Compound & Space group & lab value & Method & Result \\
\hline
Tl2Si2O7 & C2/m & - & DFT-r2SCAN & magnetic moment 0.00 μ_B/atom \\
IrPS & P213 & - & DFT-HSE06 & calculated energy band gap 2.68 eV \\
Pd2CaSi2 & I4/mmm & - & r²SCAN, for the best-conducting or the mean polarisation & lowest plasmon energy ħω_p (highest-conductivity or averaged polarization) 14.43 eV \\
TaZrC2 & R-3m & - & anisotropic Eliashberg theory in r²SCAN & Tc within anisotropic Migdal-Eliashberg theory at the r2SCAN level 4.4 K \\
CuLiO & F-43m & - & DFT-HSE06 & calculated direct band gap 0.40 eV \\
TaO4Cl & P321 & - & r²SCAN+rVV10 & magnetic moment 0.00 μ_B/atom \\
CrLiSe2 & R-3m & - & r²SCAN, averaged at 300 K & average hole effective mass 2.13 m₀ \\
ScYGe2 & Amm2 & - & DFT-r2SCAN & magnetic moment 0.00 μ_B/atom \\
PbK2O3 & Cmc21 & - & DFT-r2SCAN & electronic contribution to the dielectric constant 3.43; minimum optical phonon frequency at q = 0 77 cm⁻¹; ω_max(Γ) with LO–TO splitting 618 cm⁻¹; mean polar phonon frequency 178 cm⁻¹ \\
La3Ge6N11 & P4bm & - & DFT-r2SCAN & magnetic moment 0.00 μ_B/atom \\
MgPo2 & P42/mnm & - & rev-vdW-DF2 & volume per atom 34.5 A^3/atom \\
YRh2In & Fm-3m & - & DFT-r2SCAN & magnetic moment 0.00 μ_B/atom \\
In2CdPtBa & I4mm & - & PBEsol with the coupling to phonons & γ 13.09 mJ/(mol K²) \\
WLi3O3N & P63mc & - & DFT-r2SCAN & calculated energy band gap 4.75 eV \\
Ba2ZrSi2O8 & P4bm & - & DFT-r2SCAN & magnetic moment 0.00 μ_B/atom \\
CdCaB8O14 & Pm & - & at 0 K, r²SCAN & largest linear electro-optic coefficient at constant strain 2.87 pm/V; clamped n³r along the optimal direction 16.3 pm/V; largest clamped electro-optic figure of merit n³r/ε with ε along the field 1.37 pm/V \\
CuAuBe2 & P4/mmm & - & DFT-r2SCAN & formation energy per atom -0.09 eV atom⁻¹ \\
beta-Li3PO4 & Pmn21 & formation enthalpy = -2096 kJ/mol (powder, 298.15 K, evaluated thermochemical data) & r²SCAN+rVV10 & formation energy per atom -2.62 eV atom⁻¹ \\
C14 ZrAl2 & P63/mmc & - & DFT-r2SCAN & magnetic moment 0.00 μ_B/atom \\
Tl3Hg4Pd2Pr & I4/mmm & - & PBEsol, at 300 K with vibrations & mean atomic volume at T = 300 K from the PBEsol functional with lattice vibrations 24.01 A^3/atom \\
MgCa4Li5As5 & R3m & - & r²SCAN+rVV10 & minimum optical phonon frequency at q = 0 58 cm⁻¹; maximum phonon frequency ω_max 456 cm⁻¹ \\
Pb2RbCl5 & I4/mcm & Pb2RbCl5 (monoclinic, P21/c): band gap = 4.83 eV & DFT-HSE06 & calculated direct band gap 4.85 eV \\
KSbCl2F2 & C2/c & - & r²SCAN+rVV10 & magnetic moment 0.00 μ_B/atom \\
In3Rh & P42/mnm & - & DFT-r2SCAN & magnetic moment 0.00 μ_B/atom \\